Calculated properties

PET-OMat-S (machine-learned potential) gives Pd₉Pb₂Ge (#164) an atomic volume of 16.7 Å3/atom.

r2SCAN meta-GGA predicts that CsNaBi₂Ti₄O₁₂ (#38) (-1.5% biaxial strain in the (001) plane, other dimensions held) has a strain energy per atom of 5.331 meV per atom and an average of the two in-plane principal stresses (tension taken as positive) of -3.781 GPa.

r²SCAN+rVV10 predicts that PbSnSeTe (#156) has an atomic volume of 37.0 Å3/atom.

Measurements on TiO2 (P42/mnm) find a volume of 10.41 Å³/atom (diffraction). vdW-DF-C09 gives titanium(IV) oxide-II (#60) an atomic volume of 10.2 Å3/atom.

DFT (PBEsol) gives Nb3Mn (P4/nmm) (remark: not the ground state) an atomic volume of 15.8 Å3/atom.

As measured, C (diamond, Fd-3m) has a smallest direct gap of 7.3 eV (Γ25'v to Γ15c). HSE06 hybrid DFT gives C (carbon) (#96) a calculated minimum direct energy gap of 6.882 eV.

HSE06 hybrid DFT gives TiCoNiAl (#93) (remark: doubtful: it includes the strain energy of another functional's geometry) a formation energy of -0.38 eV atom⁻¹.

PBEsol+D3 predicts that C₁₆H₁₄IN₃S₂ (#1) (at 6 GPa) has a calculated minimum direct energy gap of 2.325 eV.

HSEsol predicts that CdZnTe2 (P-4m2) (+3% uniaxial strain along [110]) has a calculated energy gap of 1.50 eV.

DFT (PBEsol) predicts that BaAgN (#15) (+2.4% uniaxial strain along [010], other dimensions held) has a strain energy per atom of 3.101 meV per atom and a uniaxial normal stress (compression negative) of 2.018 GPa.

SevenNet-0+D3(BJ) (machine-learned potential) gives Sb₇PS₁₂ (#6) a formation energy of -0.35 eV atom⁻¹.

DFT (PBEsol) predicts that BiInSb₂Te₆ (#5) (Imm2 order with 67% unlike pairs) has an atomic volume of 31.1 Å3/atom.

DFT (PBEsol) predicts that Ag₂MgSiO₄ (#82) (at 6 GPa) has a calculated energy gap of 0.61 eV.

PBEsol+SOC predicts that Fe₃GaZn₂ (#123) has a max. atomic spin moment ms of 2.238 μB and a largest single-atom μ_orb (magnitude) of 0.088 μB.

optB88-vdW gives Ag2SiSeTe2 (Cmc21) (remark: doubtful: the gap is so narrow that the bands may be inverted) a reciprocal of the direction-averaged inverse hole effective mass of 0.577 mₑ.

EAM (force field) gives PtCo₂Pd (#156) (remark: without LO-TO splitting) a highest phonon wavenumber at q = 0 (without LO–TO splitting) of 290 cm⁻¹.

MACE-MPA-0 (machine-learned potential) predicts that MgHg₂ZnTe₄ (#160) has an elastic constant C44 of 12.11 GPa, a Poisson's ratio from the Hill-averaged bulk and shear moduli of 0.322, an isotropic aggregate VP of 3.028 km s⁻¹, a polycrystalline shear wave velocity of 1.552 km s⁻¹ and a Debye temperature ΘD from the average sound velocity of 158.8 K.

rev-vdW-DF2 gives Mo₄AgGeC₂ (#187) an atomic volume of 13.9 Å3/atom.

PBEsol+U gives Mg₂GdAg (#139) (at 4.5 GPa) a DOS within ~0.4 eV of EF of 0.434 states/eV per atom and a max. atomic spin moment ms of 7.051 μB.

MS2 gives Ba₄AsS₃ (#221) a calculated energy gap of 0.00 eV.

SevenNet-0 (machine-learned potential) predicts that Hf₂GeSiO₈ (#82) (+0.5% biaxial strain in the (001) plane) has an atomic volume of 10.2 Å3/atom.

r2SCAN meta-GGA predicts that Li₃Au₈ (#12) (on the lattice of Pd3Au8) has a mean nearest-neighbor separation of 2.838 angstrom and a mean distance between the lithium site and the 12 closest atoms of 2.875 angstrom.

DFT (PBEsol) predicts that AuPd2In2 (I4mm) (on the lattice of AuCu2In2) has a DOS within ~0.2 eV of EF of 0.419 states/eV per atom.

r²SCAN+SOC gives VAg₃ (#221) a calculated energy gap of 0.00 eV.

r2SCAN meta-GGA gives Pb₂SnS₃ (#59) a calculated minimum direct energy gap of 0.923 eV.

DFT (PBEsol) gives RbBrF₆ (rubidium hexafluoridobromate(V)) (#166) (remark: doubtful) an atomic volume of 17.3 Å3/atom.

DFT (PBEsol) predicts that CoPd4In3 (P2/m) has an atomic volume of 15.9 Å3/atom.

MS2 predicts that CaAuGa₆ (#123) (at 5 GPa) has a calculated energy gap of 0.00 eV.

DFT (PBEsol) predicts that Ca2ZrPdO6 (Fm-3m) has an atomic volume of 12.4 Å3/atom.

MS2 predicts that LaNiAs₂ (#129) has a DOS within ~0.2 eV of EF of 0.681 states/eV per atom.

r²SCAN+D3(BJ) gives TiAs₂O₆F₂ (#164) (remark: doubtful) a me* of 0.97 mₑ.

PBEsol+DMFT gives TiTaCo₄Ni₂ (#25) a largest long-lived d-shell local moment in the paramagnetic state of 0.345 μB, a maximum instantaneous local moment of a d shell of 1.605 μB and a mass enhancement m*/m of 1.536.